With r²SCAN+rVV10, we obtain for a (210) slab of LiSbSe2 in Fd-3m a surface energy of 0.38 J/m2.
With r²SCAN, we obtain for YAgPd6O8 in Pm-3 an energy of the cheapest swap of two unlike atoms of 0.81 eV.
With r²SCAN, we obtain for interstitial helium (He_i) in Th3Pt4 in R-3 a change of the cell's net moment with one He atom added of 0.00 μB.
Calculations on Ho2OCl3 in C2/m with r²SCAN+rVV10 yield a formation energy of -3.00 eV/atom.
With r²SCAN+rVV10, we obtain for a (310) slab of Ca3MgS4 in Pm-3m a surface energy of 0.78 J/m2.
With r²SCAN+rVV10, we obtain for a (001) slab of GaAlSe3 in Pnma an ionization potential of 6.09 eV.
With a calculation of Ce³⁺'s light (r²SCAN+U ΔSCF and a learned potential's force constants), we obtain for Ca3Sc2Si3O12 garnet a width of each of Ce³⁺'s two emission bands at 300 K of 250 meV.
Calculations on the (210) surface of Ba2MnO3 in Pnma with the study of adsorption in HSE06+D4 (starting from r²SCAN's structures) yield an adsorption energy of H by HSE06+D4 of -0.02 eV.